Calculated properties

## cubic BST 50/50 (Fm3̄m)
SevenNet-0 (machine-learned potential) results
atomic volume: 13 Å³/atom

## trigonal Ga₆S₂Se₃Te (P321)
PBE+D3(BJ) results
atomic volume: 25 Å³/atom

## CdZnO2 (Pmc21), +2.25% biaxial strain in the (010) plane
PET-OMat-S (machine-learned potential) results
atomic volume: 15 Å³/atom

## orthorhombic GeO₈Si₃ (Cmmm), +3% isotropic strain within the (010) plane
PET-MAD-S 1.6 (machine-learned potential) results
atomic volume: 9 Å³/atom

## LiAgTa2O6 (R3)
SevenNet-l3i5 (machine-learned potential) results
atomic volume: 12 Å³/atom

## tetragonal HfO₈Si₂Sn (I4̄m2)
GGA-PBE results
atomic volume: 11 Å³/atom

## TiB (Pnma), +1% biaxial strain in the (001) plane
GGA-PBEsol results
atomic volume: 11 Å³/atom
experimental value: unstrained TiB (Pnma): volume = 10.67 Å³/atom (diffraction)

## orthorhombic AlAs₃Ga₂ (Imm2)
GGA-PBEsol results
atomic volume: 23 Å³/atom

## cubic Al₃InP₄ (P4̄3m), +1% isotropic strain within the (001) plane
GGA-PBEsol results
atomic volume: 22 Å³/atom

## orthorhombic Al₂AsGaN₂ (Imm2)
MACE-MPA-0 (machine-learned potential) results
atomic volume: 14 Å³/atom

## Sr3HfTiO7 (I4mm), -1.5% uniaxial strain along [001]
MACE-MPA-0 (machine-learned potential) results
atomic volume: 14 Å³/atom

## orthorhombic HfNb₂O₈Zr (C222)
r²SCAN results
atomic volume: 14 Å³/atom

## rock salt gallium monophosphide
PET-OMat-S (machine-learned potential) results
atomic volume: 17 Å³/atom
experimental value: GaP (F-43m): volume = 20.24 Å³/atom (diffraction)

## tetragonal HfO₈Si₂Zr (I4̄m2), -1.5% isotropic strain within the (001) plane
LDA results
atomic volume: 10 Å³/atom

## monoclinic Cs₄F₅K (C2/m)
GGA-PBEsol results
atomic volume: 24 Å³/atom

## cubic lead(II) titanate (Pm3̄m), P = 20 GPa
CHGNet 0.3.0 (machine-learned potential) results
atomic volume: 11 Å³/atom
experimental value: PbTiO3 (P4mm) at ambient pressure: volume = 12.67 Å³/atom (158 K, diffraction)

## Hf3SnO8 (P-43m)
r²SCAN results
atomic volume: 11 Å³/atom

## monoclinic GeO₄Sn₂Zn (Cm), P = 2 GPa
rev-vdW-DF2 results
atomic volume: 15 Å³/atom

## TiSiO4 (Pnc2), -2% biaxial strain in the (001) plane
SevenNet-l3i5 (machine-learned potential) results
atomic volume: 9 Å³/atom

## monoclinic MoS₂Se₂W (Cm)
PBE+D3(BJ) results
atomic volume: 19 Å³/atom

## tetragonal O₇Pb₃Sn₂ (I4/mmm), P = 10 GPa
SevenNet-l3i5 (machine-learned potential) results
atomic volume: 14 Å³/atom

## PbCdSe2 (R-3m), -1.5% biaxial strain in the (0001) plane
SevenNet-0 (machine-learned potential) results
atomic volume: 26 Å³/atom

## hexagonal Si₃Ti₃V₂ (P6₃/mcm), -3% isotropic strain within the (101̄0) plane
GGA-PBEsol results
atomic volume: 13 Å³/atom

## InGaO3 (R-3)
r²SCAN results
atomic volume: 11 Å³/atom
experimental value: InGaO3 (P63/mmc): volume = 11.42 Å³/atom (diffraction)